Ag2CdSnS4 (I-42m) by GW (G0W0 from r²SCAN) -> calculated energy gap 1.50 eV
thorium oxyselenide (ThOSe) (P4/nmm, no. 129), at the r2SCAN geometry by G0W0 from r²SCAN -> calculated energy gap 1.97 eV; vs expt.: band gap 1.65 eV (single crystal, single-crystal optical absorption)
Ag₂MgO₄ (I4₁/a, no. 88) by GW (G0W0 from r²SCAN) -> calculated energy gap 2.09 eV
H-type La2Si2O7 (P-1) by GW (G0W0 from r²SCAN) -> calculated energy gap 7.73 eV
BiCuS2 (Pnma) by GW (G0W0 from r²SCAN) -> calculated energy gap 1.18 eV; vs expt.: band gap 1.65 eV
silver bismuth sulfide (AgBiS₂) (R3̄m, no. 166) by GW (G0W0 from r²SCAN) -> calculated energy gap 1.14 eV; vs expt.: AgBiS2 (alloy, Fm-3m): band gap 0.79 eV (photothermal deflection spectroscopy)
ferrous chloride (FeCl₂) (C2/m, no. 12) by HSE06 -> calculated energy gap 3.03 eV
wurtzite-stannite Cu2CdGeS4 (Pmn21), on the r2SCAN structure by G0W0 from PBE -> calculated energy gap 1.54 eV; vs expt.: band gap 2.05 eV (orthorhombic wurtzite-like, quoted from earlier experiment)
Rb₆OBr₃ (R3̄c, no. 167) by HSE06 -> calculated energy gap 0.65 eV
Lu2Ru0.5Sn1.5O7 (Fd-3m), random alloy by HSE06 -> calculated energy gap 2.39 eV
Li₄MgMnO₆ (C2, no. 5) by HSE06 -> calculated energy gap 0.17 eV